{"compound": "HfCr2SiC4", "space_group": "P3m1", "method": "r2SCAN", "atomic volume [A^3/atom]": 11.5}
{"compound": "Cd4Zn3S6Se", "space_group": "R3m", "system": "-1% biaxial strain in the (0001) plane", "method": "Stillinger-Weber (force field)", "atomic volume [A^3/atom]": 22.6}
{"compound": "Zr3N2", "space_group": "R-3m", "system": "at 4.5 GPa", "method": "SCAN+rVV10", "atomic volume [A^3/atom]": 14.2}
{"compound": "VRhGe", "space_group": "F-43m", "method": "HSE06", "atomic volume [A^3/atom]": 15.7}
{"compound": "MgZn4SeTe4", "space_group": "R3m", "method": "r2SCAN", "atomic volume [A^3/atom]": 28.3}
{"compound": "hexagonal MoP", "measured": "volume = 14.35 Å³/atom (diffraction)", "method": "optB88-vdW", "atomic volume [A^3/atom]": 14.8}
{"compound": "VZr2", "space_group": "P6/mmm", "method": "HSE06", "atomic volume [A^3/atom]": 20.2}
{"compound": "CaOBr", "space_group": "C2/m", "method": "r2SCAN", "remark": "doubtful: two programs disagree under PBEsol", "atomic volume [A^3/atom]": 22.4}
{"compound": "NaGdSe2", "space_group": "R-3m", "method": "PBEsol0", "atomic volume [A^3/atom]": 25.5}
{"compound": "CuZn2GaTe4", "space_group": "I-42m", "system": "-1.6% biaxial strain in the (100) plane", "method": "AM05", "atomic volume [A^3/atom]": 27.2}
{"compound": "AlTe", "space_group": "Fm-3m", "system": "+0.75% uniaxial strain along [001]", "method": "vdW-DF-C09", "atomic volume [A^3/atom]": 25.3}
{"compound": "Sr2PtPd3", "space_group": "R-3m", "method": "PET-MAD-S 1.6 (machine-learned potential)", "atomic volume [A^3/atom]": 20.2}